Calculations on Cu3Au-type TaIr3 with BLYP yield a mean atomic volume of 15.7 Å³ per atom. When TaIr3 (Pm-3m) is measured, the volume is 14.70 Å³/atom (diffraction). Calculations on Ca4Au4As3P [Fmm2] with GGA-PBEsol yield a mean atomic volume of 21.8 Å³ per atom. With optB86b-vdW, we obtain for MgCd2Hg2Se5 [I-4m2] (-3.6% uniaxial strain along [110]) a mean atomic volume of 28.7 Å³ per atom. Calculations on lead metastannate [R-3] with GGA-PBEsol yield a mean atomic volume of 16.7 Å³ per atom. Experimentally, PbSnO3 (Fd-3m) has a volume of 15.39 Å³/atom (diffraction). With r2SCAN meta-GGA, we obtain for MoGeC2 [P3m1] a mean atomic volume of 12.4 Å³ per atom. Calculations on Ti4C2SSe [P-6m2] with HSE06 hybrid DFT yield a mean atomic volume of 12.7 Å³ per atom. With HSE06 hybrid DFT, we obtain for PtPd2 [P-3m1] (+2% biaxial strain in the (0001) plane) a mean atomic volume of 15.2 Å³ per atom. With HSEsol, we obtain for cobalt monoxide [Cmc21] (remark: doubtful: it relaxed to a cell whose proportions differ from the given one's by over 8%) a mean atomic volume of 11.5 Å³ per atom. In the lab, CoO (Fm-3m) shows a volume of 9.65 Å³/atom (diffraction). Calculations on AgAl2Te3I [Cm] with r2SCAN meta-GGA yield a mean atomic volume of 33.8 Å³ per atom. With SCAN, we obtain for Mg4AuSn [I422] a mean atomic volume of 21.5 Å³ per atom. Calculations on ScRhPd2 [P4/mmm] with SevenNet-0 (machine-learned potential) yield a mean atomic volume of 15.9 Å³ per atom. Calculations on In2GaAlSb3As [P1] with r2SCAN meta-GGA yield a mean atomic volume of 30.2 Å³ per atom.